Computed values

We ran r2SCAN+D3(BJ) on V8N in No. 136 and found that its formation energy is -0.40 eV/atom.

We ran vdW-DF-cx on KRbCdCl2Br2 in No. 63 (remark: doubtful: it includes the strain energy of another functional's geometry) and found that its formation energy is -1.83 eV/atom.

When Ta2RuNiSi2 in No. 160 is calculated with DFT-HSE06 (remark: doubtful: it includes the strain energy of another functional's geometry), the formation energy is -0.58 eV/atom.

When MgZnSe2 in No. 26 is calculated with PBEsol+D3 (remark: doubtful: it includes the strain energy of another functional's geometry), the formation energy is -0.91 eV/atom.

We ran PET-OMat-S+D3(BJ) (machine-learned potential) on CaCu2SiSe4 in No. 23 and found that its formation energy is -0.65 eV/atom.

When Sr12Ag3Pt in R-3 is calculated with MACE-MPA-0 (machine-learned potential), the formation energy is -0.23 eV/atom.

We ran DFT-PBEsol on Cd4SeS3 in No. 38 and found that its formation energy is -0.60 eV/atom.

When TaNi3Pd3Al in No. 42 is calculated with DFT-r2SCAN, the formation energy is -0.45 eV/atom.

When HfAu4Hg in No. 12 is calculated with DFT-PBEsol, the formation energy is -0.31 eV/atom.

When HfFe5 in F-43m is calculated with PET-OMat-S (machine-learned potential), the formation energy is -0.13 eV/atom.

When Y2PTe in No. 166 is calculated with r2SCAN-L (remark: doubtful: it includes the strain energy of another functional's geometry), the formation energy is -1.72 eV/atom.

We ran PET-OMat-S (machine-learned potential) on MoVS3Se in No. 6 (remark: doubtful: it includes the strain energy of another functional's geometry) and found that its formation energy is -0.83 eV/atom.

When V4ZnC2S in P-6m2 is calculated with r2SCAN+D3(BJ)-ATM, the formation energy is -0.69 eV/atom.

When SrSi2-type BaSi2 is calculated with MS0, the formation energy is -0.30 eV/atom. When BaSi2 (Pnma) is measured, the formation enthalpy is -140 kJ/mol (powder, Knudsen effusion vapour pressures).

When Ba2In6Sn in No. 164 is calculated with r2SCAN+SOC (remark: doubtful: it includes the strain energy of another functional's geometry), the formation energy is -0.47 eV/atom.

We ran PET-MAD-S 1.6 (machine-learned potential) on Y2Cu3Ga2 in No. 12 and found that its formation energy is -0.44 eV/atom.